Simulation summary

Q: What does HSE06 fit to orders give for YMoO3 (space group Pnma) (transition: Néel)?
A: The mean-field Néel temperature by the fit to orders in HSE06 is 397 K, the Curie-Weiss temperature by the fit to orders in HSE06 is -430 K, the magnon bandwidth by the fit to orders in HSE06 is 69 meV and the magnon speed by the fit to orders in HSE06 is 27.2 km/s.

Task: estimate the r2SCAN result for EuGe2-type calcium disilicide.
Answer: volume 21.4 Å³/atom
Experiment gives it a volume of 22.25 Å³/atom (diffraction).

Q: What does HSE06+D3 give for SiSeS (space group P21/c)?
A: The calculated least direct gap is 3.56 eV, the calculated band gap with spin-orbit coupling is 3.54 eV, the density is 3.23 g/cm³ and the energy above competing phases is 7 meV/atom.
In the lab, SiSeS (phase not stated) shows a density of 2.63 g/cm³ (orthorhombic, shock-synthesised).

Q: What does SCAN give for half-Heusler ScPdBi (space group F-43m)?
A: The volume is 22.2 Å³/atom.

Q: What does DD-RSH-CAM with spin-orbit coupling give for Bi₁₂GeO₂₀ (space group I23)?
A: The calculated band gap is 3.94 eV.
When it is measured, the band gap is 3.25 eV (optical).

Q: What does PBEsol+DMFT at 600 K with a fixed double counting give for Co₄Ga₃Ge (space group Im3̄m) (double counting: fixed, bands: pbesol, kelvin: 600)?
A: The magnetic ions' share of the states at the poorer edge of the gap by DMFT, taken as 0 if there is no gap or a wide band sets it is 0.00 %.

Q: What does HSE06 give for lithium niobite (LiNbO₂)?
A: The formation energy is -2.49 eV/atom.

Task: estimate the r2SCAN result for the (121) surface of perovskite gadolinium scandate.
Answer: surface energy 1.34 J/m2

Task: estimate the r2SCAN result for Ir₃Si₂ (space group P3̄m1).
Answer: shear modulus 113 GPa and Young's modulus 298 GPa

Q: What does r2SCAN+rVV10 give for P2-sodium cobalt oxide (space group P6₃/mmc)?
A: The density is 5.12 g/cm³, the energy above competing phases is 14 meV/atom and the cohesive energy is 4.57 eV/atom.

Q: What does r2SCAN give for the (02-21) surface of Mg2CoCr3S8 (space group R-3m) (remark: may be polar)?
A: The surface energy is 0.88 J/m2.

Task: estimate the G0W0 with spin-orbit coupling result for chalcopyrite silver indium telluride.
Answer: calculated band gap 0.82 eV
In the lab, it shows a band gap of 0.96 eV.

Q: What does HSE06 give for Ba₃Sr₄O₇ (space group Immm)?
A: The calculated least direct gap is 3.86 eV.

Task: estimate the r2SCAN+rVV10 result for GaSe₂ (space group P2₁/c).
Answer: density 4.59 g/cm³, energy above competing phases 117 meV/atom and cohesive energy 3.27 eV/atom

Task: estimate the r2SCAN result for the (101̄3) surface of Fe₂Co₃Al (space group P3̄m1).
Answer: work function 4.57 eV

Q: What does r2SCAN+rVV10 give for the (111) surface of CdBiP (space group C2)?
A: The surface energy is 0.53 J/m2.